CdZnTe2 (P-4m2) was studied in r²SCAN+D3(BJ)-ATM, where its atomic volume equals 31.3 A^3/atom.
WC-type MoP was studied in PET-MAD-S 1.6 (machine-learned potential), where its atomic volume equals 14.4 A^3/atom. When MoP (P-6m2) is measured, the volume is 14.35 Å³/atom (diffraction).
Within r2SCAN, barium strontium ruthenium oxide (BaSrRu2O6) (Amm2, No. 38) is found to have an atomic volume of 12.6 A^3/atom.
Within rev-vdW-DF2, GaAl2B3N6 (P3m1, No. 156) is found to have an atomic volume of 8.3 A^3/atom.
tin nitride (SnN) (Fm-3m, No. 225) was studied in MACE-MPA-0 (machine-learned potential), where its atomic volume equals 14.8 A^3/atom.
Within GFN1-xTB (tight binding), Ge2SiC (Cm, No. 8) (uniaxially strained by +1.5% along [001]) is found to have an atomic volume of 17.4 A^3/atom.
LiZrAu2 intermetallic (Fm-3m, No. 225) (pressure: 2 GPa) was studied in LAK, where its atomic volume equals 18.4 A^3/atom.
lead cadmium sulfide (PbCdS2) (P3m1, No. 156) was studied in r2SCAN, where its atomic volume equals 29.9 A^3/atom.
SnHgSeTe (Pmm2, No. 25) (uniaxially strained by +4.5% along [010]) was studied in r2SCAN, where its atomic volume equals 29.5 A^3/atom.
Within PET-OMat-S (machine-learned potential), platinum germanide (Pt2Ge) (P63/mmc, No. 194) is found to have an atomic volume of 16.0 A^3/atom.
aluminum indium gallium nitride (AlIn2Ga3N6) (Cm, No. 8) (uniaxially strained by +1% along [100]) was studied in LDA, where its atomic volume equals 12.4 A^3/atom.
rocksalt SrO (Fm-3m, No. 225) (uniaxially strained by +2% along [001]) was studied in PBEsol, where its atomic volume equals 17.1 A^3/atom. As measured, unstrained SrO (Fm-3m) has a volume of 14.99 Å³/atom (diffraction).
tin germanide (Sn5Ge3) (P-43m, No. 215) was studied in MACE-MPA-0 (machine-learned potential), where its atomic volume equals 30.4 A^3/atom.
Within PET-OMat-S (machine-learned potential), hafnium titanium silicide (HfTiSi2) (Pmmm, No. 47) is found to have an atomic volume of 16.2 A^3/atom.
Within PET-MAD-S 1.6 (machine-learned potential), tetragonal SnP (-2% (001) biaxial strain) is found to have an atomic volume of 21.7 A^3/atom.
Within vdW-DF-cx, NbSbBr (P3m1, No. 156) (+1% (0001) biaxial strain) is found to have an atomic volume of 24.1 A^3/atom.
Within LDA, rock-salt ScAs (Fm-3m) is found to have an atomic volume of 19.3 A^3/atom. In experiments on it, the volume is 20.39 Å³/atom (diffraction).
B2 AuZn (Pm-3m, No. 221) was studied in PBEsol, where its atomic volume equals 15.2 A^3/atom. In the lab, it shows a volume of 15.58 Å³/atom (diffraction).
Ta6GeSi (Pm-3) (-1% biaxial strain in the (110) plane) was studied in SevenNet-0 (machine-learned potential), where its atomic volume equals 16.9 A^3/atom.
SnHf2SiO8 (P2) was studied in PBE, where its atomic volume equals 11.1 A^3/atom.
Within PET-MAD-S 1.6 (machine-learned potential), vanadium cobalt nickel silicide (VCo2NiSi8) (P4/mmm, No. 123) (pressure: 4 GPa) is found to have an atomic volume of 13.1 A^3/atom.
Within MACE-MPA-0 (machine-learned potential), MgZnSn2O6 (R3) (-2.4% biaxial strain in the (0001) plane) is found to have an atomic volume of 11.5 A^3/atom.
lead cadmium sulfide (PbCd3S4) (R3m, No. 160) was studied in PBEsol, where its atomic volume equals 26.9 A^3/atom.
Zr7Co6 intermetallic (R-3m, No. 166) was studied in PBEsol, where its atomic volume equals 15.6 A^3/atom.
AgAu2Ga intermetallic (F-43m, No. 216) was studied in PBEsol, where its atomic volume equals 16.7 A^3/atom.
Within PET-OMat-S (machine-learned potential), Ru2Co3Cu5 intermetallic (P-6m2, No. 187) (+1% (10-10) biaxial strain) is found to have an atomic volume of 12.2 A^3/atom.
Within rigid-ion Morse (force field), κ-Al2O3 (-1% (001) biaxial strain) is found to have an atomic volume of 8.6 A^3/atom. In the lab, unstrained Al2O3 (Pna21) shows a volume of 8.97 Å³/atom (diffraction).
Within PBE, TiTaCSi (R3m, No. 160) (pressure: 4.5 GPa) is found to have an atomic volume of 13.3 A^3/atom.
zirconium molybdenum carbide (ZrMoC2) (P4/mmm, No. 123) (uniaxially strained by +2.25% along [001]) was studied in PBEsol, where its atomic volume equals 11.5 A^3/atom.
Within PBE, titanium nitride (TiN) (-1.5% (110) biaxial strain) is found to have an atomic volume of 9.4 A^3/atom. When unstrained TiN (Fm-3m) is measured, the volume is 9.49 Å³/atom (diffraction).
Within optB88-vdW, hafnium ruthenium aluminum nitride (HfRu3AlN3) (P-6m2, No. 187) is found to have an atomic volume of 12.1 A^3/atom.
Ta5Cr5N12 (P321) was studied in MACE-MPA-0 (machine-learned potential), where its atomic volume equals 10.1 A^3/atom.